DFT results

| compound | symmetry | case | functional | remark | result | measured |
|---|---|---|---|---|---|---|
| Sn2ZnNa6(010) slab | C2/m, no. 12 | film 5.5 angstroms in thickness | GGA-PBE | - | mean distance to the closest neighbouring atom 2.881 Å; film thickness t from the outermost nuclear positions 3.266 Å; shortest interatomic distance d_min 2.588 Å | - |
| Fe4CrB2Si | I4/mcm, no. 140 | - | TPSS | - | net spin moment 0.8 Bohr magnetons per atom | - |
| SnPb2Se3(11-20) slab | P-3m1, no. 164 | film 4.3 angstroms in thickness | RPBE | doubtful: it includes the strain energy of another functional's geometry | surface energy σ 0.0 J/m^2 | - |
| BiPtY | F-43m, no. 216 | Ag-on-Bi substitution, 1/8 substitution | r2SCAN meta-GGA | - | calculated occupied-unoccupied gap 0.000 eV | - |
| PbB2C2 | I4/mcm, no. 140 | - | GGA-PBEsol | - | bulk modulus B0 123 GPa | - |
| ordered GaTe0.25Se0.25S0.5 | Pm, no. 6 | - | GGA-PBE | - | enthalpy of formation -0.5 eV per atom | - |
| monoclinic NbYO4 | - | - | MACE-MPA-0 (machine-learned potential) | - | atomic volume 13 Å³ per atom | volume = 12.36 Å³/atom (diffraction) |
| 1T-PtS2 | - | Te-on-S substitution, 1/18 substitution | rev-vdW-DF2 | - | calculated occupied-unoccupied gap 0.134 eV | - |
| rock-salt PbTe(001) slab | Fm-3m, no. 225 | film 9.6 angstroms in thickness | HSE06@PBE | - | EA 3.5 eV | PbTe (Fm-3m): electron affinity = 4.6 eV |
| ordered Mg0.2Cd0.4Zn0.4Te | R3m, no. 160 | - | DFT-LDA | - | me* 0.07 m_e | - |
| AgNaO(110) slab | F-43m, no. 216 | film 7.9 angstroms in thickness | RPBE | - | IP 3.2 eV | - |
| rhombohedral FeF3 | R-3c, no. 167 | neutral interstitial Kr atom, supercell of 32 atoms, under fluorine-rich conditions | GGA-PBEsol | not the ground state; doubtful | defect formation energy 3.3 eV | - |